HSE12+SOC run on BaSr₂ZrAl₂O₉ (#164), +0.5% biaxial strain in the (0001) plane finished: computed energy gap = 0.0 eV
TASK run on GeSiN₂O (#8) finished: computed energy gap = 5.4 eV
MS1 run on Pb₄CdHgS₄Se₂ (#1) finished: computed energy gap = 0.9 eV
PBEsol+D3(BJ) run on SrMg₂SbBi (#156) finished: computed energy gap = 0.8 eV
HISS run on CaZr₂SeO₈ (#65) finished: computed energy gap = 4.0 eV
DFT-HSE06 run on Pd₅Zn (#189) finished: computed energy gap = 0.0 eV
DFT-HSE06 run on Sr₂Cu₂HfSe₅ (#12) finished: computed energy gap = 0.9 eV
DD-r2SCANH run on stannite Cu₂CdSiTe₄ (#121) finished: computed energy gap = 1.3 eV
DD-r2SCANH run on Bi2OS2 (C2/m) finished: computed energy gap = 2.2 eV [experiment: Bi2OS2 (P4/nmm): optical gap 0.99 eV (from a Tauc plot that assumes a direct transition, at an unstated temperature, by diffuse reflectance, on a powder)]
r2SCAN+D3(BJ)-ATM run on Rb₂InScS₄ (#10), on the lattice of Rb2YScS4 finished: computed energy gap = 1.8 eV
MS-PBEl run on V4Si3Ge (R3) finished: computed energy gap = 0.0 eV
DFT-HSE06 run on CsNaMg2SbAs (Imm2) finished: computed energy gap = 1.4 eV
DFT-PBEsol run on SnSi₃ (#115), -3% uniaxial strain along [100] finished: computed energy gap = 0.0 eV
DFT-PBEsol run on MgCdPt₂O₆ (#146) finished: computed energy gap = 1.0 eV
DFT-r2SCAN run on tetragonal SrHfO3 (I4/mcm), +0.75% biaxial strain in the (110) plane finished: computed energy gap = 4.6 eV [experiment: unstrained SrHfO3 (cubic perovskite, Pm-3m): band gap 6.1 eV]
HSE12s run on ZrTi2SnS8 (P2/m), +1.5% biaxial strain in the (001) plane, other dimensions held finished: computed energy gap = 0.7 eV
sX-LDA run on SrLiCu2 (R-3m) finished: computed energy gap = 0.0 eV
DFT-HSE06 run on TaRu₃ (#139) finished: computed energy gap = 0.0 eV
WC+SOC run on α-yttrium dicarbide finished: computed energy gap = 0.0 eV [experiment: band gap 0 eV (CaC2 type (C11a), body-centred tetragonal, a metal, no gap)]
DFT-r2SCAN run on Sr₂IrRuFe₂Si₄ (#21) finished: computed energy gap = 0.0 eV
HSE12s run on BaGeAs₂O₈ (#12), -3% biaxial strain in the (001) plane, other dimensions held finished: computed energy gap = 5.8 eV
DFT-HSE06 run on IrCu₂Zn (#139) finished: computed energy gap = 0.0 eV
AM05 run on V₄WRu (#65) finished: computed energy gap = 0.0 eV
GW (G0W0 from HSE06) run on MgZn3Se4 (P-4m2), on the lattice of MgZn3S4 finished: computed energy gap = 3.9 eV